Simulation summary

Within LDA, Ni3Sn in I4/mmm, tetragonal (remark: doubtful: it includes the strain energy of another functional's geometry) is found to have a formation enthalpy of -0.10 eV per atom. In experiments on Ni3Sn (P63/mmc), the formation enthalpy is -93.8 kJ/mol.
OZn2Zr3 in P4_132, cubic was studied in MACE-MPA-0 (machine-learned potential), where its formation enthalpy equals -1.03 eV per atom.